Computed values

## RaBaSrSe3 in C2/m
PET-MAD-S 1.6 (machine-learned potential) results
mean atomic volume: 36 A^3/atom

## RbK4CuO2Se in P4/mmm
r²SCAN+D4 results
electron effective mass m*: 0.72 m₀

## A15 V3Au in Pm-3n, +1.2% biaxial strain in the (001) plane
PBEsol+SOC results
remark: doubtful: the average over energy may be far from the value at the Fermi level itself, and can even change the other way
mean density of states in a window of roughly ±0.2 eV centred on E_F: 1.809 states/eV per atom

## RbCsSc2Se4 in P-6m2
rSCAN results
calculated E_g (direct): 2.410 eV

## InAl4Sb3As2 in R3m
SevenNet-0 (machine-learned potential) results
polycrystalline shear modulus in the Voigt-Reuss-Hill approximation: 19.51 GPa
polycrystalline Young's modulus (Hill): 51.74 GPa
C11: 77.31 GPa
C12: 36.61 GPa
C13: 34.44 GPa
C33: 81.44 GPa

## AgNi4Sn in F-43m
optB86b-vdW results
mean atomic volume: 13 A^3/atom

## LuGaTe3 in Cmc2_1, lattice parameters set to ScGaTe3 values
r²SCAN+D3(BJ) results
remark: without LO-TO splitting
ω_max(Γ): 233 1/cm

## Y3Au2In in P4/mmm, (100)-plane biaxial strain: -1%
PET-OMat-S (machine-learned potential) results
remark: without LO-TO splitting
ω_max(Γ): 162 1/cm

## Mg3Zn3SSe2Te3 in Pm
DFT-HSE06 results
remark: doubtful: it includes the strain energy of another functional's geometry
mixing energy relative to Zn6SSe2Te3 and Mg6SSe2Te3 in the Pm structure: 11.03 meV per atom

## SrO2 in Immm, at 10 GPa
DFT-HSE06 results
mean atomic volume: 14 A^3/atom
experimental value: SrO2 (I4/mmm) at ambient pressure: volume 13.76 Å³/atom (diffraction)

## YZn3Sb3 in P6_3/mmc
SevenNet-0 (machine-learned potential) results
E_form: -0.3 eV per atom

## TiMoSi3C5 in P3m1
HSEsol results
mean density of states in a window of roughly ±0.2 eV centred on E_F: 0.214 states/eV per atom

## BeS in P-3m1, (0001)-plane biaxial strain: -1%
rVV10 results
lowest Γ-point phonon frequency excluding acoustic modes (imaginary reported as negative): 160.5 1/cm

## InAl5P3Bi3 in P3m1
DFT-PBEsol results
polycrystalline shear modulus in the Voigt-Reuss-Hill approximation: 22.03 GPa
polycrystalline Young's modulus (Hill): 58.06 GPa
C11: 83.99 GPa
C12: 37.56 GPa
C13: 32.77 GPa
C33: 105.8 GPa

## Sr2H4SeS3 in Cm, uniaxial [001] strain of -3%, laterally clamped
evGW0@PBEsol results
calculated E_g (direct): 5.467 eV

## Pb4Se2STe in Pm
DFT-r2SCAN results
remark: doubtful: it relaxed to a cell whose proportions differ from the given one's by over 8%
electron effective mass m*: 0.47 m₀